* P₂Te (#11): LDA density of electronic states g(E) within roughly 0.2 eV on either side of the Fermi level 0.079 states/eV per atom
* NbVCu₂Ge₄ (niobium vanadium copper germanide) (#99): PBEsol elastic modulus C33 235.9 GPa, elastic modulus C44 92.73 GPa, ν (Hill average) 0.264, speed of sound (longitudinal, polycrystalline) 5.726 km s⁻¹, polycrystalline transverse sound velocity 3.243 km s⁻¹, Debye temperature (elastic) 442.6 K
* AgSnGaF₆ (silver tin gallium fluoride) (#149): HSE06 (remark: doubtful: it includes the strain energy of another functional's geometry) formation enthalpy -2.2 eV per atom
* intermetallic Zn₈PdPt (#83): PBEsol bulk modulus B0 132 GPa
* Hf₃ZrBi₂P₂ (hafnium zirconium bismuth phosphide) (#156): PBEsol elastic modulus C33 196.9 GPa, elastic modulus C44 110.7 GPa, ν (Hill average) 0.261, speed of sound (longitudinal, polycrystalline) 4.395 km s⁻¹, polycrystalline transverse sound velocity 2.501 km s⁻¹, Debye temperature (elastic) 300.5 K
* intermetallic TiV₃Ru₄ (#123): PBEsol formation enthalpy -0.3 eV per atom
* GaAl₂As₃ (gallium aluminum arsenide) (#119), under biaxial strain of +1.2% in the (110) plane: r2SCAN strain perpendicular to the (110) plane -1.115 %
* Ba₂HfS₂Te₂ (#139): Hartree-Fock calculated Eg^dir 6.125 eV
* intermetallic CoNiCd₂ (#123): PET-OMat-S (machine-learned potential) formation enthalpy 0.2 eV per atom
* ScPtP (scandium platinum phosphide) (#216): WC ν (Hill average) 0.348, speed of sound (longitudinal, polycrystalline) 4.899 km s⁻¹, polycrystalline transverse sound velocity 2.367 km s⁻¹, Debye temperature (elastic) 303.4 K
* CaO₄Br₂ (#68): rVV10 formation enthalpy -1.0 eV per atom
* intermetallic Zr₃ZnAl₂ (#123): HSE06 formation enthalpy -0.4 eV per atom
* Rb2SnAs2 (Ibam): HSE06 formation enthalpy -0.5 eV per atom
* ZnWN₂ (zinc tungsten nitride) (#186): r2SCAN (remark: without LO-TO splitting) highest phonon wavenumber at q = 0 (without LO–TO splitting) 873 cm⁻¹
* Ta₂VCN₂ (#8): revTPSS density of electronic states g(E) within roughly 0.2 eV on either side of the Fermi level 0.549 states/eV per atom
* Sr₃PdAs₄ (strontium palladium arsenide) (#71), under biaxial strain of +2.4% in the (001) plane: LDA density of electronic states g(E) within roughly 0.2 eV on either side of the Fermi level 0.274 states/eV per atom, strain energy per atom 8.231 meV per atom, average in-plane stress (tensile positive) 2.096 GPa
* CaZrO3 (R3c): rigid-ion Morse (force field) (remark: without LO-TO splitting) highest phonon wavenumber at q = 0 (without LO–TO splitting) 906 cm⁻¹
* intermetallic HfScAg₈ (#83): PBEsol lowest optical phonon frequency at Γ (imaginary shown as negative) 86.37 cm⁻¹
* intermetallic ScRhCd₄ (#216): PET-OMAD-S (machine-learned potential) ν (Hill average) 0.301, speed of sound (longitudinal, polycrystalline) 4.455 km s⁻¹, polycrystalline transverse sound velocity 2.378 km s⁻¹, Debye temperature (elastic) 297.5 K
* Nb₃SeTe₈ (#12), shear strain of +1.12% between the [100] and [010] directions: rVV10 lowest optical phonon frequency at Γ (imaginary shown as negative) -31.35 cm⁻¹
* WMoSSe₃ (#156): PBEsol+DMFT maximum long-time d-shell magnetic moment in the paramagnetic phase 0.094 μB, highest instantaneous on-site magnetic moment of the d electrons 1.744 μB
* Al2S3 (Pbcn): vdW-DF-C09 calculated electronic band gap 2.8 eV [measured: Al2S3 (P61): band gap 4.1 eV]
* intermetallic BaMg₃ (#194): mBEEF formation enthalpy 0.0 eV per atom
* bcc Au: rMS-RPBEl cell volume per atom 17 Å3/atom [measured: Au (Fm-3m): volume 16.96 Å³/atom (diffraction)]